Computed values

Compound & Symmetry & Case & lab value & Theory & Remark & Calculated VBM–CBM gap [eV] \\
\hline
CsTlPb2F6 & R3 & -0.5% biaxial strain in the (0001) plane & - & PBE0@PBE & - & 5.2 \\
MgGeN2 & P3m1 & +2% biaxial strain in the (0001) plane & MgGeN2 (Pna21): band gap 4.28 eV (film, optical transmittance) & PBE+D3(BJ) & doubtful: the gap is so narrow that the bands may be crossed or inverted & 0.1 \\